With PBEsol, we obtain for WMoIrO9 (P4mm, #99) (3 GPa) a volume per atom of 13.2 Å³/atom.
Calculations on Al3B5N8 (Amm2) with rev-vdW-DF2 (remark: doubtful) yield a directionally averaged hole effective mass (harmonic mean) of 1.119 m₀.
Calculations on ordered W0.5Mo0.5Te2 (P-6m2, #187) ((0001) plane strained biaxially by -2.25%) with rev-vdW-DF2 (remark: doubtful) yield an E(ε) − E(0) of 13.05 meV per atom.
Calculations on RuNiAl4 (R-3m, #166) with SevenNet-l3i5 (machine-learned potential) yield a lowest zone-center optical phonon frequency (negative if imaginary) of 48.97 cm-1.
With PBEsol, we obtain for PtIrGeSi (Pmn21, #31) a density ρ of 13.43 g/cm^3, a mean nearest-neighbor separation of 2.437 Å, a cell parameter a of 3.599 Å, a unit-cell parameter b of 5.501 Å, a lattice constant c of 6.095 Å and a mean bond length between the Ir site and its 10 nearest neighbours of 2.677 Å.
Calculations on WPt (P4/nmm, #129) with PET-OMat-S (machine-learned potential) yield an E_form of -0.20 eV atom⁻¹.
With PBEsol, we obtain for LiCd (R-3m, #166) a volume per atom of 18.7 Å³/atom.
Calculations on In4Ga4SSe7 (P3m1, #156) ((0001) plane strained biaxially by -0.75%) with PBEsol+D3 yield a computed min. direct gap of 0.601 eV.
Experimentally, LaAlO3 (perovskite) has a band gap of 5.6 eV (d-state bandgap). With HSEsol, we obtain for LaAlO3 (R3, #146) a computed energy gap of 5.47 eV.
Calculations on 4H-Ag (P63/mmc) (+1.2% biaxial strain in the (0001) plane) with vdW-DF-cx (remark: doubtful) yield an E(ε) − E(0) of 2.582 meV per atom.
With PBEsol, we obtain for a sheet of WS2 (+1% biaxial strain in its plane) a lowest zone-center optical phonon frequency (negative if imaginary) of 292.5 cm-1.
Calculations on Ti2CN (P4/mmm) (at 4 GPa) with PBEsol (remark: without LO-TO splitting) yield a highest phonon wavenumber at q = 0 (without LO–TO splitting) of 621 cm-1.
With PBEsol, we obtain for ZrAs (F-43m) a density ρ of 5.128 g/cm^3, a mean nearest-neighbor separation of 2.595 Å, a cell parameter a of 5.993 Å and a min. NN distance for Zr of 2.595 Å.
With PBE, we obtain for a 2D slab of CoPd5I2 a work function Φ of 4.29 eV.
In the lab, CdS (F-43m) at ambient pressure shows a volume of 24.81 Å³/atom (diffraction). Calculations on CdS (P63mc) (at 12 GPa) with PET-OMat-S (machine-learned potential) yield a volume per atom of 22.4 Å³/atom.
With MACE-MPA-0 (machine-learned potential), we obtain for Co3Ni4Cu (P3m1, #156) ((10-10) plane strained biaxially by -2%) an E(ε) − E(0) of 9.982 meV per atom and a mean biaxial stress (tension positive) of -7.512 GPa.